Computed values

We ran r²SCAN+rVV10 on a Cs4Te3S3(10-1) slab (space group P2_1) and found that its valence band maximum below the vacuum level is 4.0 eV. When a copper thiocyanate(11-20) slab (space group P6_3mc) is calculated with r²SCAN, the valence band maximum below the vacuum level is 5.1 eV. In experiments on CuSCN (P63mc), the ionisation energy is 5.67 eV (film, UPS). We ran r²SCAN on a Pd3GeO8(0001) slab (space group R-3m) and found that its valence band maximum below the vacuum level is 7.0 eV. We ran r²SCAN on a stannous tungstate(101) slab (space group I4_1/a) and found that its valence band maximum below the vacuum level is 6.0 eV.